Simulation summary

compound & symmetry & system & theory & theoretical band gap [eV] & experiment \\
\hline
tetragonal SrTiO3 & I4/mcm & - & HSE06 & 3.4 & band gap = 3.22 eV (perovskite, single crystal, 8 K, photoluminescence) \\
wurtzite AlP & P63mc & -1% biaxial strain in the (0001) plane & r2SCAN & 2.3 & unstrained AlP (F-43m): band gap = 2.5 eV (4 K, excitonic edge of the indirect gap) \\
orthorhombic hafnium zirconium titanium nitride (Hf$_{3}$ZrTiN$_{5}$) & Imm2, #44 & - & LDA & 0.0 & - \\
PdNi3Ge4 & Pm & -2.4% uniaxial strain along [100], other dimensions held & revPBE & 0.0 & - \\
tetragonal HZO & P$\bar{4}$m2, #115 & - & PBEsol & 4.2 & - \\
cubic aluminum indium nitride (Al$_{3}$InN$_{4}$) & P$\bar{4}$3m, #215 & pressure: 1.5 GPa & r2SCAN+D4 & 2.9 & - \\
gallium-I & - & +1% isotropic strain within the (100) plane & LAK & 0.0 & unstrained Ga (Cmce): band gap = 0 eV (a metal, no gap) \\
Janus SnSSe & - & +2.4% isotropic strain within the (0001) plane & HSE06@PBE & 1.2 & SnSSe (alloy, P-3m1): band gap = 1.59 eV (nanostructure, diffuse reflectance) \\
wurtzite GaP & P63mc & +2.4% uniaxial strain along [11-20], other dimensions held & rVV10 & 1.0 & GaP (P63mc): band gap = 2.19 eV (nanostructure, film, 10 K, photoluminescence excitation) \\
trigonal In$_{2}$Ga$_{2}$N$_{3}$As & P3m1, #156 & pressure: 3 GPa & r2SCAN+D3(BJ) & 0.0 & - \\
ZnIn2Se4 & Aem2 & - & HSE06@PBE & 1.8 & ZnIn2Se4 (phase not stated): band gap = 1.82 eV (single crystal, photoelectric measurements) \\
Cu2InAlO4 & P-3m1 & +2% biaxial strain in the (10-10) plane & GW (G₀W₀@PBE) & 1.6 & - \\
TaWSi4 & C2/m & - & BLYP & 0.0 & - \\
tetragonal hafnium tin oxide (HfSnO$_{4}$) & P$\bar{4}$m2, #115 & - & GW (G₀W₀@PBE) & 3.2 & - \\
SrHfSi3O9 & P-6c2 & - & HSE06@PBE & 6.6 & - \\
Hf2ZrSi3N8 & P1 & -1% biaxial strain in the (010) plane & optB88-vdW & 2.7 & - \\